DFT results

At the DFT-PBE level, Ruddlesden-Popper Sr₂ZrO₄ (space group I4/mmm, no. 139) shows an average volume per atom of 15.8 Å3/atom.

At the MACE-MPA-0 (machine-learned potential) level, NbWMo₂Ge₈ (space group Pmmm, no. 47) (+2% uniaxial strain along [100]) shows an average volume per atom of 16.0 Å3/atom.

According to DFT-PBEsol, zinc tantalate (space group P4₂/mnm, no. 136) has an average volume per atom of 11.5 Å3/atom. Measurements on ZnTa2O6 (Pbcn) find a volume of 11.32 Å³/atom (diffraction).

At the PET-OMat-S (machine-learned potential) level, RuNi (space group P4/mmm, no. 123) (+3% uniaxial strain along [100]) shows an average volume per atom of 12.4 Å3/atom.